Computed values

A15 IrTi3 (spin-paired calculation) was studied in r2SCAN meta-GGA, where its bulk modulus equals 177 GPa. PdMg3 (P63/mmc, no. 194) was studied in DFT (PBE), where its bulk modulus equals 59 GPa. LuOBr (Pmmn) was studied in r²SCAN+rVV10, where its bulk modulus equals 35 GPa. Within r2SCAN meta-GGA, InEuN (P4/nmm, no. 129) is found to have a bulk modulus of 80 GPa. Within r2SCAN meta-GGA, CoTaSi (Pnma, no. 62) (spin-paired calculation) is found to have a bulk modulus of 253 GPa. Within r²SCAN+rVV10, α-magnesium sulfate is found to have a bulk modulus of 81 GPa. When it is measured, the bulk modulus is 64.11 GPa (neutron powder diffraction to 6.4 GPa at room temperature). GeO2 (Pnma) was studied in r²SCAN+rVV10, where its bulk modulus equals 161 GPa. In experiments on GeO2 (rutile, P42/mnm), the bulk modulus is 265 GPa (single crystal, isothermal, K' assumed 4, diamond anvil cell XRD). Within r²SCAN+rVV10, CdHgTe2 (Pmn21, no. 31) is found to have a bulk modulus of 29 GPa.